Calculated properties

tetragonal RaAgSF in P4/nmm by r2SCAN -> calculated E_g^dir 1.680 eV
B2 uranium monoarsenide by HSE06 -> average volume per atom 22 Å³ per atom [measured: UAs (Fm-3m): volume 23.96 Å³/atom (diffraction)]
triclinic In2AlGa3Se6 in P1, P1 order by r²SCAN+D3(BJ) (remark: doubtful: it includes the strain energy of another functional's geometry) -> energy relative to the Cm ordering 0.939 meV per atom
monoclinic In2Sc3AlN6 in Pm by HSE12s -> calculated E_g^dir 2.856 eV, directionally averaged hole effective mass (harmonic mean) 0.434 m_0